{"formula": "D03 Ta3W", "sg": "Fm-3m", "xc": "DFT-PBEsol", "density of states within about 0.4 eV of the Fermi level [states/eV per atom]": 1.004, "Drude plasma energy (mean over directions) [eV]": 8.525, "resistivity times mean free path, ρλ (mean over directions) [10⁻¹⁶ Ω m²]": 4.905, "energy of mixing from W and Ta in the Im-3m structure [meV/atom]": -42.86}
{"formula": "fcc ruthenium", "xc": "DFT-r2SCAN", "density of states within about 0.4 eV of the Fermi level [states/eV per atom]": 1.045, "shear modulus (Hill average) [GPa]": 197.3, "Young's modulus (Hill average) [GPa]": 494.2, "elastic constant C11 [GPa]": 501.2, "elastic constant C12 [GPa]": 248.8, "elastic constant C44 [GPa]": 266.1, "experimental value": "Ru (P63/mmc): shear modulus = 172 GPa; Ru (cph, P63/mmc): Young's modulus = 417 GPa"}
{"formula": "As1 Au1 Cl1 Li1", "sg": "Pmmn", "case": "neutral antisite Au on the Cl sublattice (AuCl), 32-atom supercell", "xc": "DFT-PBEsol", "density of states within about 0.4 eV of the Fermi level [states/eV per atom]": 0.233}
{"formula": "rock salt scandium nitride", "xc": "DFT-PBE", "density of states within about 0.4 eV of the Fermi level [states/eV per atom]": 0.035}
{"formula": "Mo2 Ta3 W1", "sg": "Amm2", "xc": "DFT-PBE", "density of states within about 0.4 eV of the Fermi level [states/eV per atom]": 0.693}
{"formula": "MoCoSi", "sg": "F-43m", "xc": "DFT-PBEsol", "remark": "doubtful", "density of states within about 0.4 eV of the Fermi level [states/eV per atom]": 1.046, "spin polarisation near the Fermi level [%]": 32.58}
{"formula": "Ir1 Pd1 Si2", "sg": "Pmm2", "xc": "DFT-r2SCAN", "density of states within about 0.4 eV of the Fermi level [states/eV per atom]": 0.279}
{"formula": "tungsten mononitride", "sg": "P63mc", "xc": "DFT-r2SCAN", "density of states within about 0.4 eV of the Fermi level [states/eV per atom]": 0.656}
{"formula": "hexagonal close-packed magnesium", "case": "neutral N interstitial (N_i), 36-atom supercell", "xc": "r2SCAN+rVV10", "density of states within about 0.4 eV of the Fermi level [states/eV per atom]": 0.355}
{"formula": "Si7C", "sg": "P-43m", "case": "N substituting for Si (next to 1 C), 1 in 28", "xc": "DFT-PBEsol", "density of states within about 0.4 eV of the Fermi level [states/eV per atom]": 0.142}
{"formula": "Cd1 Mg1 Te2", "sg": "P4/mmm", "xc": "DFT-PBE", "density of states within about 0.4 eV of the Fermi level [states/eV per atom]": 0.196}
{"formula": "N3 Ti2 Zr1", "sg": "P-3m1", "xc": "PBE+rVV10L", "density of states within about 0.4 eV of the Fermi level [states/eV per atom]": 0.388}
{"formula": "Mo1 S2 Te2 V1", "sg": "P3m1", "xc": "DFT (LDA)", "density of states within about 0.4 eV of the Fermi level [states/eV per atom]": 0.408, "spin polarisation near the Fermi level [%]": -17.76, "largest spin moment on one atom [μB]": 0.565}
{"formula": "As1 Ga1 Ni1 Pd1", "sg": "Pmn21", "case": "Pt incorporated on the Pd sublattice (PtPd), 1 of 8 replaced", "xc": "DFT-PBEsol", "density of states within about 0.4 eV of the Fermi level [states/eV per atom]": 0.347}
{"formula": "tantalum carbide", "sg": "I4/mmm", "xc": "DFT-PBE", "density of states within about 0.4 eV of the Fermi level [states/eV per atom]": 0.320, "Drude plasma energy (mean over directions) [eV]": 8.167, "Drude plasma energy (in the basal plane) [eV]": 8.176, "Drude plasma energy (along c) [eV]": 8.148, "resistivity times mean free path, ρλ (mean over directions) [10⁻¹⁶ Ω m²]": 7.058, "resistivity times mean free path, ρλ (in the basal plane) [10⁻¹⁶ Ω m²]": 7.037, "experimental value": "TaC (Fm-3m): plasma energy = 7.9 eV (fit to optical phase data)"}
{"formula": "Nb5 P6 Ta1", "sg": "Imm2", "xc": "DFT-PBEsol", "density of states within about 0.4 eV of the Fermi level [states/eV per atom]": 0.255}